Calculated properties

Crystal & Space group & Theory & Result & experiment \\
\hline
trigonal FeMnCs2Cl6 & P-3m1, #164 & r²SCAN+rVV10 & largest atomic moment 4.39 μB; magnetisation 0.00 T; lead of parallel spins over the best other order -1 meV per magnetic atom & - \\
tetragonal Bi2LaK3 & I-42d, #122 & r²SCAN+rVV10 & formation energy -0.68 eV per atom & - \\
cubic Na3PSe4 & I-43m & r²SCAN+rVV10 & density 3.64 g/cm³; energy above competing phases -24 meV/atom; cohesive energy 3.12 eV/atom & - \\
monoclinic FeLaPbBaO6 & Pc, #7 & r²SCAN+U & density 7.56 g/cm³; energy above competing phases 53 meV/atom & - \\
C6H3N2Br5 & P1 & r²SCAN+D4 & net magnetic moment 0.00 μB per atom & - \\
orthorhombic Li2B2S5 & Cmcm, #63 & r2SCAN meta-GGA & electronic permittivity by r2SCAN 3.83 & - \\
monoclinic VCr2Te4 & C2/m, #12 & DFT (PBE) & volume 23.8 Å³ per atom & - \\
Cu2O(SeO4) & C2/c & r2SCAN meta-GGA & theoretical least direct gap 1.11 eV & - \\
trigonal WVCl6 & P-31m, #162 & r²SCAN+U+rVV10 & volume 24.6 Å³ per atom & - \\
RbNb3O2N4 & C2/m & r²SCAN+rVV10 & net magnetic moment 0.00 μB per atom & - \\
monoclinic Hf3ScN5 & Cm, #8 & an optimally tuned hybrid with spin-orbit coupling & theoretical band gap 1.96 eV & - \\
Cs3Ta2Te6 & Amm2 & r2SCAN meta-GGA & volume 44.1 Å³ per atom & - \\
Cs2V2HF5 & P4/mmm & r²SCAN+U & formation energy -2.54 eV per atom & - \\
Ni3Ga & Pm-3m & r2SCAN meta-GGA & density 9.21 g/cm³; energy above competing phases -23 meV/atom; cohesive energy 4.48 eV/atom; states at Fermi level 0.52 per eV per atom & - \\
cubic In6MgPr & Fm-3m, #225 & r²SCAN+rVV10 & formation energy -0.28 eV per atom & - \\
orthorhombic MoKSe2 & Cmmm, #65 & r2SCAN meta-GGA & volume 27.9 Å³ per atom & - \\
tetragonal Nb5O11 & P-4m2, #115 & r2SCAN meta-GGA & volume 13.6 Å³ per atom & - \\
orthorhombic K2O2 & Cmce, #64 & HSE06 hybrid DFT & formation energy -1.03 eV per atom & formation enthalpy -1.28 eV/atom (298.15 K) \\
orthorhombic AlLiSe2 & Cmmm, #65 & r2SCAN meta-GGA & volume 24.5 Å³ per atom & - \\
tetragonal SnKF5 & P4/mmm, #123 & r²SCAN+rVV10 & bulk modulus 35 GPa & - \\
rhombohedral La4Ca5C & R3m, #160 & DFT (PBE) & formation energy -0.01 eV per atom & - \\
trigonal Sn4BaK & P-3m1, #164 & r2SCAN meta-GGA & density 4.95 g/cm³; energy above competing phases 19 meV/atom; cohesive energy 3.11 eV/atom; states at Fermi level 0.46 per eV per atom & - \\
La3Cu4Pb4 & Immm & r2SCAN meta-GGA & centre of the filled Cu d states -2.73 eV & - \\
Li2GeO3 & Pnma & r2SCAN meta-GGA & volume 10.7 Å³ per atom & Li2GeO3 (Cmc21): volume 10.66 Å³/atom (diffraction) \\
orthorhombic RuMn2 & Pnma, #62 & r2SCAN meta-GGA & volume 13.8 Å³ per atom & - \\
tetragonal WNiCuS4 & P-42c, #112 & r2SCAN meta-GGA & formation energy -0.54 eV per atom & - \\
rhombohedral ScNdRb2Se4 & R-3m, #166 & r²SCAN+rVV10 & density 4.68 g/cm³ & - \\
hexagonal TiFeCsO4 & P63, #173 & r²SCAN+U & largest atomic moment 3.78 μB; magnetisation 0.00 T; lead of parallel spins over the best other order -7.1 meV per magnetic atom & - \\
rhombohedral BeCN2 & R3m, #160 & r²SCAN+rVV10 & theoretical band gap 3.36 eV & - \\
orthorhombic LiNa2As & Cmcm, #63 & r²SCAN+rVV10 & net magnetic moment 0.00 μB per atom & - \\
Hg6Ge3S11 & P1 & r2SCAN meta-GGA & volume 25.4 Å³ per atom & - \\
NbIBr3 & Immm & r²SCAN+rVV10 & theoretical band gap 1.06 eV & - \\